| crystal | space group | system | method | remark | result | measured |
|---|---|---|---|---|---|---|
| orthorhombic tridymite (SiO₂) | C222₁ | under uniaxial strain of -1.2% in the [100] direction | LDA | - | theoretical electronic band gap 5.82 eV | unstrained SiO2 (amorphous, fused silica): band gap = 9.0 eV (298 K) |
| orthorhombic Hg₂GeSe₄ | Fmm2 | - | PBE0@PBE | - | theoretical electronic band gap 1.91 eV | Hg2GeSe4 (I-4): optical gap = 1.17 eV (at an unstated temperature, by diffuse reflectance) |
| trigonal ordered Sc₀.₅Ga₀.₅N | P3m1 | - | PBE | - | unit-cell parameter a 3.391 Å; lattice constant c 5.313 Å; ρ 4.479 g/cm³; mean nearest-neighbor separation 2.007 Å; minimum first-shell distance around Sc 2.056 Å; largest Sc–ligand distance in the first coordination shell 2.153 Å | - |
| T′-La2CuO4 | I4/mmm | +1% uniaxial strain along [100] | PBEsol | doubtful | electronic DOS in a window of about ±0.2 eV centered on the Fermi energy 0.137 states/eV per atom | - |